compound  symmetry  functional  V/N [Å³/atom]  experimental value
matlockite (PbClF)  P4/nmm  r²SCAN+rVV10  20.0  volume 20.31 Å³/atom (diffraction)
Ge9As2Te9  R3m  r²SCAN+rVV10  27.5  -
Ta4VAs4P  P63/mmc  r2SCAN  16.9  -
SnNiLa  C2/m  r2SCAN  23.4  -